Simulation summary

* Ge3Si3N8 (P-6), -1.5% uniaxial strain along [1-100]: HSE06 calculated smallest direct gap 4.735 eV
* ordered Cd0.5Zn0.5S0.2Te0.8 (Cm), (100) biaxial strain, ε = +1%: PBEsol calculated smallest direct gap 0.318 eV
* ordered Sn0.5Ge0.5O2 (Pnc2), (001) biaxial strain, ε = -1.5%: r²SCAN calculated smallest direct gap 2.403 eV
* ordered SnZr0.5Ti0.5O3 (P4/mmm): HSE06 calculated smallest direct gap 2.491 eV
* hydrogen chloride (I4mm): HSE06@PBE calculated smallest direct gap 6.744 eV
* GeN4Si2 (Pm), biaxially strained by -3% in the (100) plane, cell otherwise fixed: PBE+D3 calculated smallest direct gap 4.565 eV
* ordered AlP0.5Sb0.5 (P-4m2), -1.2% [100] uniaxial strain: HSE06 calculated smallest direct gap 1.155 eV
* diarsenic trisulfide, 2D sheet: PBE0@PBE calculated smallest direct gap 2.573 eV
* ordered Pb3Hg0.5Zn0.5Te4 (P2/m): HSE06@PBE calculated smallest direct gap 0.888 eV
* O6Pb2SnTi (Fm-3m), uniaxially strained by +3% along [001], zero transverse strain: TPSS calculated smallest direct gap 2.364 eV
* Al4PAs3 (Pmm2), +3% biaxial strain in the (001) plane: GW (G₀W₀@PBE) calculated smallest direct gap 1.712 eV
* LaLuO3 (P21/m), +2.4% biaxial strain in the (100) plane: HSE06@PBE calculated smallest direct gap 5.822 eV; vs observed: unstrained LaLuO3 (perovskite, Pnma): optical gap 5.6 eV
* lanthanum orthotantalate (I-4m2): PBE0@PBE calculated smallest direct gap 5.491 eV
* AlAs6In5 (Cm): HSE06+D3(BJ) calculated smallest direct gap 0.721 eV
* CaC2-type barium acetylide: GW (G₀W₀@PBE) calculated smallest direct gap 4.156 eV
* ordered Hf0.25Zr0.75O2 (I-42m), (001) biaxial strain, ε = -1.2%: RPBE calculated smallest direct gap 4.156 eV
* ordered InGa0.5Al0.5O3 (P-6m2): HSEsol calculated smallest direct gap 3.747 eV
* ordered AlP0.5As0.5 (R3m), uniaxially strained by +1% along [0001], zero transverse strain: PBEsol calculated smallest direct gap 2.112 eV
* Al3O6Sc (R3): HSE03 calculated smallest direct gap 6.951 eV
* ordered GaTe0.5Se0.5 (P-6m2), at a pressure of 1 GPa: r²SCAN+D3(BJ) calculated smallest direct gap 0.610 eV; vs observed: GaTe0.5Se0.5 (alloy, monoclinic, C2/m): band gap 1.8 eV (nanostructure, photoluminescence)
* BrCl2K3 (P-3m1): PBE0 calculated smallest direct gap 6.762 eV
* zirconium(IV) sulfide (P4_2/nmc): B3LYP calculated smallest direct gap 2.098 eV
* Br3Cl3Cs3KRb2 (Cmm2), (010) biaxial strain, ε = +3.6%: HSE06@PBE calculated smallest direct gap 5.157 eV
* ordered In0.5Ga0.5Te (I222), (100) biaxial strain, ε = +2%: PBE (remark: doubtful: the gap is so narrow that the bands may be crossed or inverted) calculated smallest direct gap 0.148 eV